Calculated properties

Calculations on HSY in P6₃/mmc, no. 194 (+2% biaxial strain in the (11-20) plane, other dimensions held) with SCAN0 yield a calculated Eg of 3.92 eV.

Calculations on Br₄InNaTl₂ in P2/m, no. 10 with r2SCAN+SOC yield a calculated lowest direct bandgap of 1.676 eV.

Calculations on 4H-SnS2 in P63mc (+1.8% shear strain between [0001] and [1-100]) with DFT (LDA) (remark: without LO-TO splitting) yield a highest-frequency Γ mode without LO–TO splitting of 354 cm-1. Measurements on unstrained SnS2 (P-3m1) find a highest zone-centre phonon of 339 cm⁻¹ (single crystal, room-temperature far-infrared reflectivity).

With PET-OMat-S+D3(BJ) (machine-learned potential), we obtain for Al₂MgO₆Sn in P3̄m1, no. 164 an elastic stiffness constant C11 of 54.05 GPa, an elastic stiffness constant C12 of 326.5 GPa, an elastic stiffness constant C13 of 21.38 GPa, an elastic stiffness constant C33 of 139.9 GPa and an elastic stiffness constant C44 of -1096 GPa.